Computed values

[DD-RSH-CAM] BN [F-43m]: computed smallest direct gap = 11.93 eV; vs lab value: BN (hexagonal (layered), P63/mmc): smallest direct gap = 6.42 eV (film, 300 K, photocurrent excitation spectroscopy)